First-principles data

Calculations on a neutral Pd-on-Ta antisite in Ta3Pd (Pm-3n) (32-atom cell) with OFR2 yield a density of states within about 0.4 eV of the Fermi level of 0.903 states/eV per atom.

With DFT-LDA, we obtain for a dibarium nitride(10-11) slab (R-3m, #166) (16.8 Å thin film) a work function of 2.23 eV.

With HSE06 hybrid DFT, we obtain for a neutral Ca vacancy (next to 8 Ca and 6 In) in In3Ca4 (R-3, #148) (28-atom supercell, In-rich conditions) (remark: doubtful: it includes the strain energy of another functional's geometry) a formation energy of -0.41 eV.

With PET-OMAD-S (machine-learned potential), we obtain for an Au2Pd(10-11) slab (R-3m, #166) (13.5 Å thin film) a surface energy of 1.47 J/m2.

Calculations on C7NH3Se (P1, #1) with PET-OMat-S+D3(BJ) (machine-learned potential) yield a bulk modulus of 32 GPa.

With GFN1-xTB (tight binding), we obtain for Li incorporated on the Nb sublattice in Nb3S4 (P63/m, #176) (1 out of 12) a density of states within about 0.4 eV of the Fermi level of 0.908 states/eV per atom.

With evGW@r²SCAN, we obtain for powellite (calcium molybdenum oxide) a calculated widest gap near the Fermi level of 6.458 eV and a calculated gap between filled and empty levels of 6.458 eV. Experimentally, CaMoO4 (I41/a) has a band gap of 3.79 eV (tetragonal scheelite, powder, UV-vis diffuse reflectance).

Calculations on Tc2P3 (C2/m, #12) with r2SCAN meta-GGA yield a lattice constant a of 12.34 Å, a lattice constant b of 3.109 Å and a lattice constant c of 9.012 Å.

With optB88-vdW, we obtain for In substituting for Cd in Mg2CdZn2O5 (C2) (1 in 4) a calculated widest gap near the Fermi level of 1.270 eV and a calculated gap between filled and empty levels of 0.000 eV.

With SevenNet-0 (machine-learned potential), we obtain for Co2RhNb2 (P4/mbm, #127) a formation energy of -0.21 eV/atom.

Calculations on a neutral Ta vacancy (site 3 of 3) in TiTa3C3Si (Cm, #8) (cell size N_atoms = 24) with r2SCAN meta-GGA (remark: doubtful: this method may have relaxed the cell to another structure than the given one) yield a density of states within about 0.4 eV of the Fermi level of 0.296 states/eV per atom.

With HSE06 hybrid DFT, we obtain for Mg2SSe (I-42d, #122) a calculated band gap of 3.94 eV.

Calculations on a neutral Mg vacancy in RbMgCl3 (P63/mmc) (40-atom cell) with r²SCAN+D3(BJ)-ATM (remark: doubtful: the moment doesn't fit the electron count, so bands are partly filled on this k-mesh) yield a calculated widest gap near the Fermi level of 5.657 eV and a calculated gap between filled and empty levels of 0.000 eV.

Calculations on In6AlGaAs6P2 (I4/mmm) with r2SCAN meta-GGA yield a volume of 21.4 Å³/atom.

With DFT (PBEsol), we obtain for Zr incorporated on the Au sublattice in β-AuTi3 (Pm-3n, #223) (1 out of 8) a density of states within about 0.4 eV of the Fermi level of 1.197 states/eV per atom.

With WC, we obtain for the (100) surface of HfRu2Si2 (I4/mmm) (8.1 Å film) a work function of 4.60 eV.

With r²SCAN+SOC, we obtain for Ge incorporated on the Al sublattice in AlPdMgBa (R3m, #160) (1 out of 8) a density of states within about 0.4 eV of the Fermi level of 0.656 states/eV per atom.

Calculations on a MnCaF6(010) slab (C2/m, #12) (8.6 Å thin film) with r²SCAN+rVV10 (remark: doubtful: it includes the strain energy of another functional's geometry) yield a surface energy of 0.70 J/m2.

With HSE06 hybrid DFT, we obtain for Ti3Cu3O (Fd-3m) a density of states within about 0.4 eV of the Fermi level of 0.609 states/eV per atom.

Calculations on a CoZrSi(100) slab (P4/nmm, #129) (5.6 Å thin film) with PBEsol+DMFT yield a largest lasting moment of a d shell in the paramagnet of 0.181 μB, a largest instantaneous moment of a d shell of 1.406 μB and a mass enhancement of the quasiparticles of 1.163.

With optPBE-vdW, we obtain for the (110) surface of Mn2CoSn (F-43m) (8.4 Å film) (remark: doubtful: the cells may be in different spin or electronic states, so their differences needn't come from the stated change) a density of states within about 0.2 eV of the Fermi level of 0.773 states/eV per atom, a spin polarisation near the Fermi level of -23.51 % and a largest spin moment on one atom of 3.666 μB.

Calculations on a (101) film of Sc3PdGa2 (about 9 Å thick ({310} on the underlying cubic axes)) with HSE06 hybrid DFT yield a calculated band gap of 0.00 eV.

With rVV10, we obtain for Cl substituting for S (site 4 of 5) in Hf2Sn2S5Se3 (P3m1) (1 in 15) (remark: doubtful) a calculated widest gap near the Fermi level of 0.255 eV.

With HSE06 hybrid DFT, we obtain for Lu substituting for Sc (next to 4 As and 2 Se) in Sc5As2Se2 (Cmce) (1 in 20) a density of states within about 0.4 eV of the Fermi level of 0.569 states/eV per atom.